Calculated properties

Compound	Symmetry	Method	Result	experiment
Na2Ti3O7	P21/m	BLYP	lattice constant a 8.740 Å; lattice constant b 3.824 Å; lattice constant c 9.365 Å; cell angle β 101.95 degrees	-
orthorhombic Na2Ga2GeS6	Fdd2	LAK	lattice constant a 12.673 Å; lattice constant b 22.966 Å; lattice constant c 7.271 Å	a = 12.405, b = 22.73, c = 7.274 Å (293 K, diffraction, on the paper's own axes)
aragonite-type strontium carbonate	-	AM05	lattice constant a 6.047 Å; lattice constant b 5.112 Å; lattice constant c 8.426 Å	a = 5.11 Å (oP20, on the paper's own axes)
alpha-Bi2O2(SeO3)	-	hybrid DFT (HSE06)	lattice constant a 11.674 Å; lattice constant b 16.487 Å; lattice constant c 5.500 Å	a = 11.425, b = 16.244, c = 5.487 Å (293 K, diffraction, on the paper's own axes)